Within GGA-PBEsol, GeSb2Te4 (GST124) [I-4m2] (1 GPa) is found to have a cell volume per atom of 30.1 A^3/atom.
Within GGA-PBE, Ag2LiAsO4 [I-42m] is found to have a cell volume per atom of 13.8 A^3/atom.
Measurements on PdTe (P63/mmc) find a volume of 21.17 Å³/atom (diffraction). Within r²SCAN, kotulskite (PdTe) [P63/mmc] is found to have a cell volume per atom of 21.8 A^3/atom.
As measured, AlTaO4 (C2/m) has a volume of 11.73 Å³/atom (diffraction). Within r²SCAN, AlTaO4 [Cmc21] is found to have a cell volume per atom of 11.9 A^3/atom.
When BaSe3 (P-421m) is measured, the volume is 28.15 Å³/atom (diffraction). BaSe3 [P-421m] was studied in PET-OMat-S (machine-learned potential), where its cell volume per atom equals 29.7 A^3/atom.
Sb2AlP3 [P-6m2] was studied in MACE-MPA-0 (machine-learned potential), where its cell volume per atom equals 25.6 A^3/atom.
Within GGA-PBEsol, NbTaS5 [P2/m] is found to have a cell volume per atom of 25.6 A^3/atom.
In experiments on W2InCuO8 (C2/c), the volume is 11.68 Å³/atom (diffraction). Within SevenNet-0 (machine-learned potential), W2InCuO8 [P2] is found to have a cell volume per atom of 12.2 A^3/atom.